r²SCAN run on BrF₂Y (R3̄m) finished: volume = 18 Å³ per atom
r2SCAN+rVV10 run on BeMgP₄Si₂ (I4̄2m) finished: volume = 18 Å³ per atom
r²SCAN run on AgCdCuSe₄Si (I4̄) finished: volume = 24 Å³ per atom
r²SCAN run on FeGdNi₄ (P6̄m2) finished: volume = 14 Å³ per atom
r2SCAN+rVV10 run on Ba₂S₂Se₂Si (P2₁/m) finished: volume = 28 Å³ per atom
r²SCAN run on PVZr (Pnma) finished: volume = 15 Å³ per atom [experimental value: volume 15.39 Å³/atom (diffraction)]
r²SCAN run on MgSi23 (Pm-3n) finished: volume = 22 Å³ per atom
r²SCAN run on Ga₂NdNi (Cmmm) finished: volume = 19 Å³ per atom [experimental value: volume 19.02 Å³/atom (diffraction)]